formula	symmetry	system	theory	remark	result	measured
gallium nitride GaN	P63/mmc, no. 194	-	rVV10	-	volume 16.0 Å³ per atom	GaN (P63mc): volume 11.52 Å³/atom (diffraction)
zinc-blende AlP	F-43m, no. 216	(001) in-plane biaxial strain of -0.8%	r2SCAN	-	volume 20.3 Å³ per atom	-
PbSnSbBi	R3m, no. 160	-	PBE	-	DOS near EF (about ±0.2 eV) 0.534 states/eV per atom; average electron speed at the Fermi level 6.479 10⁵ m/s	-
indium gallium aluminum nitride In3GaAl2N6	Cm, no. 8	-1% uniaxial deformation along [100]	PBEsol	-	E_strain 0.897 meV/atom; uniaxial stress (+ tensile, − compressive) -2.021 GPa	-
GeSiCSn	R3m, no. 160	-	LDA	-	DOS near EF (about ±0.2 eV) 0.356 states/eV per atom; average electron speed at the Fermi level 8.563 10⁵ m/s	-
rubidium copper iron oxide RbCu2FeO3	Pnma, no. 62	-	r2SCAN	-	net magnetic moment μ 0.71 μB/atom	-
titanium nitride TiN	Fm-3m, no. 225	in the HfN lattice	revPBE	-	DOS near EF (about ±0.2 eV) 0.546 states/eV per atom; average electron speed at the Fermi level 5.777 10⁵ m/s	-
MnFeNi2 intermetallic	Pmmm, no. 47	-	MEAM (force field)	-	volume 11.6 Å³ per atom	-
ZrTi5 intermetallic	P-6m2, no. 187	external pressure of 20 GPa	PBEsol	-	volume 15.4 Å³ per atom	-
indium gallium aluminum oxide In2GaAlO6	Cm, no. 8	(001) in-plane biaxial strain of -3%	PBEsol	-	volume 11.1 Å³ per atom	-
KZn2BO3Cl2	R32, no. 155	(0001) in-plane biaxial strain of +1.6%	PBEsol	-	E_strain 3.194 meV/atom	-
h-BN	P63/mmc	-	PBE0	-	calculated smallest direct gap 5.582 eV	BN (hexagonal (h-BN), P63/mmc): smallest direct gap 6.4 eV (film, 300 K, photocurrent spectroscopy)
hafnium zirconium nitride Hf5ZrN6	P-6m2, no. 187	external pressure of 8 GPa	r2SCAN	-	dilatation ΔV/V -2.652 %	-
yttrium gallium oxide YGaO3	C2/m, no. 12	-	PBEsol	-	effective mass of electrons 0.40 m0	-
PdNi3In2 intermetallic	P-6m2, no. 187	-	PET-OMat-S (machine-learned potential)	without LO-TO splitting	top zone-centre optical mode 274 1/cm	-
Cu2TeSe	P-6m2	-	AM05	-	volume 18.6 Å³ per atom	-